At the PET-MAD-S 1.6 (machine-learned potential) level, Sc3GaAl2N6 in Amm2 shows a heat of formation of -1.6 eV/atom.
According to HSE06@PBE, GeSi2O6 in C2, monoclinic (+1.5% uniaxial strain along [001], other dimensions held) has a computed band-gap energy of 6.5 eV.
At the PBEsol level, silica in Ima2, orthorhombic (+1% biaxial strain in the (001) plane) (remark: doubtful) shows a hole eff. mass (directional harmonic avg.) of 3.594 m_0.
At the rev-vdW-DF2 level, HfSSe in P3m1 (+1.5% uniaxial strain along [1-100], other dimensions held) shows a minimum optical phonon frequency ω_min at the Γ point (imaginary modes negative) of 99.13 cm^-1.
According to rev-vdW-DF2, Sn4PtSe10 in P-3m1 (+3% uniaxial strain along [11-20]) has an electronic density of states near the Fermi level (within about 0.4 eV) of 0.189 states/eV per atom, an E_strained − E_unstrained of 5.568 meV/atom and a uniaxial stress (+ tensile, − compressive) of 2.352 GPa.
At the PBEsol level, B2 CoFe in Pm-3m, cubic (-3% biaxial strain in the (001) plane) shows a net spin moment of 2.2 μ_B/atom. Experiment gives unstrained CoFe (Pm-3m) a saturation moment per atom of 2.5 μB (0 K).
According to HSE06@PBE, In4TeSe2S in P3m1, trigonal has a computed direct band gap of 0.748 eV.
At the PBE level, Si15C in Amm2, orthorhombic shows a mean atomic volume of 19 Å³/atom.
At the PET-MAD-S 1.6 (machine-learned potential) level, ZrWTe8 in P422, tetragonal (+1.2% biaxial strain in the (001) plane) shows an E_strained − E_unstrained of 2.390 meV/atom and a ⟨σ∥⟩ (tension positive) of 0.982 GPa.
At the GFN1-xTB (tight binding) level, ordered W0.25Mo0.75S2 in Imm2, orthorhombic (-3% uniaxial strain along [001]) (remark: doubtful: it relaxed to a cell whose proportions differ from the given one's by over 8%) shows an E_strained − E_unstrained of 7.989 meV/atom and a uniaxial stress (+ tensile, − compressive) of -4.976 GPa.
At the PET-OMat-S (machine-learned potential) level, CoPdSi2 in P2_1, monoclinic (+0.8% biaxial strain in the (001) plane) shows an E_strained − E_unstrained of 0.864 meV/atom and a ⟨σ∥⟩ (tension positive) of 1.389 GPa.
According to SevenNet-l3i5+D3(BJ) (machine-learned potential), a sheet of ZrNBr (remark: without LO-TO splitting) has an ω_max(Γ) of 620 cm^-1.
At the revPBE level, Cs2CuAsBr6 in P4/mmm (remark: doubtful) shows an electronic density of states near the Fermi level (within about 0.2 eV) of 0.167 states/eV per atom.
According to PBE0@PBE, polar orthorhombic zirconia (-1% biaxial strain in the (001) plane) has a computed band-gap energy of 6.6 eV. Measurements on ZrO2 (phase not stated) find a band gap of 5.8 eV (gate oxide).
According to PBE, Pd4Al3Sn in R3, rhombohedral has a heat of formation of -0.8 eV/atom.
According to PBEsol, Hf8C5 in R-3m, rhombohedral (+2% biaxial strain in the (0001) plane) has an electronic density of states near the Fermi level (within about 0.4 eV) of 0.405 states/eV per atom, an E_strained − E_unstrained of 14.21 meV/atom and a ⟨σ∥⟩ (tension positive) of 7.688 GPa.
At the r2SCAN level, delafossite silver indium oxide in R-3m, rhombohedral shows a mean atomic volume of 15 Å³/atom. Experiment gives it a volume of 14.63 Å³/atom (diffraction).
According to WC, ordered PdIn0.5Al1.5 in Fmm2, orthorhombic (+2% biaxial strain in the (100) plane) has an electronic density of states near the Fermi level (within about 0.2 eV) of 0.404 states/eV per atom.
At the PBEsol level, niobium carbide in F-43m, cubic (at 10 GPa) shows a mean atomic volume of 13 Å³/atom. Measurements on NbC (Fm-3m) at ambient pressure find a volume of 11.16 Å³/atom (diffraction).
At the HSE06@PBE level, PHF2 in P212121 (-1.5% biaxial strain in the (001) plane) shows a computed direct band gap of 4.131 eV.
According to PBEsol, In3As2Sb in Cm (Cm order with 50% unlike pairs) has a configurational energy relative to the ordered Cm structure containing 44% unlike pairs of -4.066 meV/atom.
At the PBEsol level, a sheet of WReS4 (+1% biaxial strain in its plane) shows a mean distance to the closest neighbouring atom of 2.383 Å, a vertical height h between the lowest and highest atoms of 3.257 Å, a minimum first-shell distance around W of 2.396 Å and a largest W–ligand distance in the first coordination shell of 2.445 Å.
At the MS2 level, ordered Ga0.5Al0.5N in P3m1, trigonal (+2% uniaxial strain along [0001]) shows a mean atomic volume of 11 Å³/atom.
At the PBE level, WReO6 in P4/mmm, tetragonal (+3.6% shear strain between [001] and [100]) shows a mean distance to the closest neighbouring atom of 1.900 Å, a minimum first-shell distance around O of 1.887 Å and a largest O–ligand distance in the first coordination shell of 1.929 Å.